Calculated properties

SevenNet-0 (machine-learned potential) run on Fe₂AgS₄ (#227) (remark: not the ground state) finished: V/N = 17.3 Å³ per atom
HSE06+D3(BJ) run on Tl₂O (#166) finished: calculated minimum direct band gap = 1.278 eV
PET-OMat-S (machine-learned potential) run on TaRhCu₂Ni₂ (#44) (remark: without LO-TO splitting) finished: ω_max(Γ) = 409 cm^-1
DFT-r2SCAN run on CrCu₂Pd (#225) (remark: not the ground state) finished: electronic density of states near the Fermi level (within about 0.2 eV) = 0.607 states/eV per atom, mean Fermi velocity ⟨v_F⟩ = 3.884 10⁵ m/s, spin polarization near E_F = 43.46 %, G_VRH = 33.83 GPa, modulus of elasticity (Hill average) = 94.06 GPa, c11 = 147.1 GPa
optB86b-vdW run on LaCoZn (P-62m) finished: electronic density of states near the Fermi level (within about 0.2 eV) = 0.691 states/eV per atom
rVV10 run on C2H9N4O4As (Cc), at 0.5 GPa finished: calculated energy gap = 4.48 eV
LAK run on Ge3Si7 (Cm) finished: calculated minimum direct band gap = 1.470 eV
DFT-r2SCAN run on In₄N₃P (#8) finished: ρ_calc = 6.193 g cm⁻³, mean NN distance = 2.219 Å, a-axis lattice constant = 12.01 Å, lattice parameter b = 7.387 Å, lattice constant c = 8.788 Å, conventional unit-cell parameter β = 132.9 °
MACE-MPA-0 (machine-learned potential) run on Mn₂NiSn (#123) finished: V/N = 14.6 Å³ per atom
DFT-r2SCAN run on PbMgSe2 (Pmmn), +4.5% shear strain between [010] and [100] finished: calculated minimum direct band gap = 1.704 eV
PBEsol+DMFT run on Ta₇Ni (#139) finished: long-time d-shell moment in the paramagnet (maximum over sites) = 0.049 μB, maximum equal-time d-shell moment = 1.083 μB, quasiparticle mass enhancement = 1.026
PET-MAD-S 1.6 (machine-learned potential) run on UCu₅ (#216) finished: V/N = 14.1 Å³ per atom
DFT (LDA) run on Ni₃AgSb₂Bi (#8), -1.5% uniaxial strain along [001] finished: electronic density of states near the Fermi level (within about 0.2 eV) = 0.441 states/eV per atom
DFT-HSE06 run on ScGe₂ (#63), -2.4% biaxial strain in the (001) plane finished: V/N = 17.6 Å³ per atom
DFT-PBEsol run on Cd3SnPb2As3Sb3 (Cm) finished: calculated energy gap = 0.00 eV
DFT-PBEsol run on ordered Hf₀.₅Zr₀.₅B (#123) finished: electronic density of states near the Fermi level (within about 0.2 eV) = 0.563 states/eV per atom, mean Fermi velocity ⟨v_F⟩ = 6.580 10⁵ m/s, G_VRH = 86.98 GPa, modulus of elasticity (Hill average) = 224.1 GPa, c11 = 290.7 GPa, c12 = 177.0 GPa
DFT-PBEsol run on Mg₂SnSiN₄ (#82), -4.5% biaxial strain in the (001) plane (remark: without LO-TO splitting) finished: ω_max(Γ) = 793 cm^-1
MACE-MPA-0 (machine-learned potential) run on Ag₃In₂Sn₃ (#166) finished: c44 = 15.04 GPa, Poisson's ratio (Voigt–Reuss–Hill average) = 0.411, aggregate compressional wave velocity V_P = 2.748 km s⁻¹, polycrystalline transverse sound velocity = 1.067 km s⁻¹, Θ_D (elastic) = 125.2 K
DFT (LDA) run on CoAuAgIn (#119) finished: net spin moment = 0.00 μB/atom
DFT-HSE06 run on Ag₂SnWO₆ (#146) finished: E_f = -1.34 eV per atom
DFT-PBEsol run on Li₄Ba₂SrCaP₄ (#12) finished: harmonic average of the effective mass of holes over crystal directions = 0.222 m_0
DFT-PBEsol run on Fe2CoPd8 (C2/m), on the lattice of Fe2CoNi8 finished: mean NN distance = 2.401 Å, average nearest-neighbor distance at the 12-coordinate Pd site = 2.470 Å
MACE-MPA-0 (machine-learned potential) run on Y3CoTe (P21/m) (remark: without LO-TO splitting) finished: ω_max(Γ) = 158 cm^-1
rSCAN run on Sr₂Ca₂Sb₂Te (#139) finished: calculated energy gap = 0.90 eV
MACE-MPA-0 (machine-learned potential) run on Y₂Al₃Si₂ (#12), -1.2% biaxial strain in the (100) plane finished: V/N = 18.7 Å³ per atom [measured: unstrained Y2Al3Si2 (C2/m): volume = 19.11 Å³/atom (293 K, diffraction)]
DFT (LDA) run on CdGeTe (#156) (remark: without LO-TO splitting) finished: ω_max(Γ) = 154 cm^-1
DFT-PBEsol run on TaVCo₆ (#25) finished: E_f = -0.17 eV per atom
LAK run on GaB₃NPAs₂ (#8) finished: V/N = 13.1 Å³ per atom
DFT-HSE06 run on Li₂MoF₆ (#149), -0.5% biaxial strain in the (0001) plane finished: highest spin magnetic moment among all atomic sites = 1.768 μB
DD-r2SCANH run on SeBr₃ (#8) finished: calculated energy gap = 2.87 eV
DFT-PBEsol run on Ca2IrZnC (P4/mmm), at 15 GPa finished: electronic density of states near the Fermi level (within about 0.2 eV) = 0.441 states/eV per atom
HSE06+BSE run on C7H5NO5 (P-1) finished: binding energy of the first direct exciton = 2.834 eV, excitation energy of the lowest-lying bright excitonic state = 2.557 eV